Calculated properties

Compound  Space group  Case  experiment  Theory  Remark  Result
InAl3B2N6  Cm  -  -  r2SCAN+rVV10  -  cell volume per atom 11.6 Å³ per atom
SnGeSSe  P3m1  -  -  DFT (PBEsol)  -  Hill-averaged shear modulus GH 15.03 GPa; Hill-averaged Young's modulus 38.47 GPa; elastic constant C11 54.23 GPa; elastic constant C12 21.05 GPa; elastic constant C13 21.53 GPa; elastic constant C33 32.87 GPa
Sr2ZrTiO6  I4/m  -  -  DFT (PBE)  -  cell volume per atom 13.3 Å³ per atom
antifluorite Mg2Pb  -  -1.5% uniaxial strain along [001]  -  EAM (force field)  -  E(ε) − E(0) -0.090 meV per atom; uniaxial tensile stress (negative in compression) 0.058 GPa
monoclinic ZrO2  P21/c  -  smallest direct gap 5.3 eV (monoclinic, electron energy loss spectroscopy)  DFT (PBE)  -  calculated minimum direct band gap 3.696 eV
Al2AsSb  P3m1  -1% biaxial strain in the (0001) plane  -  HSE06@PBE  -  calculated bandgap energy 1.00 eV
IrNi3Ge2Si2  Pm  +3% biaxial strain in the (001) plane  -  DFT (PBE)  -  density of states within about 0.2 eV of the Fermi energy 0.321 states/eV per atom; E(ε) − E(0) 17.19 meV per atom; mean biaxial stress (tension positive) 6.471 GPa
Cs4AsF  R-3m  -  -  PBE+D3(BJ)  -  calculated minimum direct band gap 0.399 eV
GaAs  -  -  band gap 1.43 eV (sphalerite, at Γ)  HSE06@PBE  -  calculated bandgap energy 1.24 eV
half-Heusler HfPtSn  -  -  -  B3PW91  -  calculated bandgap energy 1.90 eV
Pt6FeNi7  P4/mmm  -  -  DFT (PBE)  -  heat of formation -0.04 eV per atom
Hf2NbTiO8  P-42m  +1.5% biaxial strain in the (001) plane  -  SevenNet-0 (machine-learned potential)  -  E(ε) − E(0) 5.631 meV per atom; mean biaxial stress (tension positive) 5.470 GPa
In3AlN4  R3m  -  -  WC  doubtful: the gap is so narrow that the bands may be crossed or inverted  calculated bandgap energy 0.14 eV
H2CoO2  C2/m  -  -  rVV10  -  avg. NN distance at the Co site (6 neighbors) 2.127 Å
vacancy-ordered double perovskite Cs2SnI6  -  +1% biaxial strain in the (110) plane, other dimensions held  -  HSE06@PBE  -  calculated minimum direct band gap 1.009 eV
Cu2SSe  P3m1  -  -  r2SCAN+D3(BJ)  -  density of states within about 0.4 eV of the Fermi energy 0.328 states/eV per atom